Computed values

We ran r²SCAN+SOC on the point defect Al_Si in tetragonal La3N3Pd2Si2 (I4/mmm, No. 139) (1 of 10 replaced) and found that its density of states within about 0.4 eV of the Fermi energy is 0.319 states/eV per atom.
We ran r2SCAN on the neutral point defect V_Si (5-fold site) in tetragonal MgNiSi3 (I4mm, No. 107) (25-atom supercell, referenced to the pure elements) and found that its formation enthalpy is 1.2 eV.
When the neutral point defect V_S in orthorhombic SSeTeZn3 (Imm2, No. 44) (30-atom supercell, referenced to the pure elements) is calculated with PBEsol, the formation enthalpy is 3.7 eV.
When rhombohedral BrH2Lu (R-3m, No. 166) is calculated with BEEF-vdW (remark: without LO-TO splitting), the ω_max(Γ) is 1237 1/cm.
We ran EV93 on the point defect W_Pa in tetragonal protactinium diphosphide (P4/nmm, No. 129) (1 of 8 replaced) and found that its density of states within about 0.4 eV of the Fermi energy is 0.880 states/eV per atom.
When hexagonal Mg6Sr2Zn3 (P-62m, No. 189) is calculated with TM, the density of states within about 0.4 eV of the Fermi energy is 0.597 states/eV per atom.
We ran LDA on monoclinic AgInSn3(001) (C2/m, No. 12) (11.6 Å thick film) (remark: doubtful: it includes the strain energy of another functional's geometry) and found that its surface formation energy is 0.5 J m⁻².
We ran r²SCAN+SOC on the (10-10) surface of ZrRuAl (P-62m) (14.7 Å film) (remark: doubtful: it includes the strain energy of another functional's geometry) and found that its surface formation energy is 1.9 J m⁻².
We ran HSE06 on the neutral point defect V_Bi (site 2 of 2) in tetragonal Bi2CsMg2Rb (P4mm, No. 99) (cell size N_atoms = 48) (remark: doubtful) and found that its calculated widest gap in the density of states around E_F is 0.848 eV and its total spin moment m_s of the cell is 1 μB.
We ran HSEsol on β-lead dioxide(110) (7.1 Å thick film) and found that its calculated band gap is 1.3 eV. In experiments on bulk PbO2 (β, P42/mnm), the optical gap is 1.7 eV.
We ran PBEsol on tetragonal FePt2W(110) (P4/mmm, No. 123) (3.8 Å thick film) (remark: doubtful) and found that its DOS spin polarization near E_F is -27.42 %.
When the neutral point defect V_Cd in trigonal CdS2Te2Zn3 (P3m1, No. 156) (cell size N_atoms = 32) is calculated with optB88-vdW, the calculated widest gap in the density of states around E_F is 0.710 eV and the calculated electronic gap between occupied and empty levels is 0.000 eV.
When tetragonal Al2Ru (I4/mmm, No. 139) is calculated with HISS, the calculated widest gap in the density of states around E_F is 0.752 eV and the calculated electronic gap between occupied and empty levels is 0.752 eV. Experiment gives Al2Ru (Fddd) a band gap of 0.3 eV (polycrystal, 95% dense, Arrhenius fit of resistivity above 500 K).
We ran PBEsol on the (110) surface of Fe2Ni3Cu (P4/mmm) (3.5 Å film) and found that its surface formation energy is 2.6 J m⁻².
We ran DD-PBE0 on monoclinic silicon disulfide (P21/c, No. 14) and found that its calculated widest gap in the density of states around E_F is 4.651 eV and its calculated electronic gap between occupied and empty levels is 4.651 eV.
We ran r2SCAN on Te substituting for S (6-fold site) in BaMg2S3 (Immm) (1 in 27) and found that its substitution energy is 1.5 eV.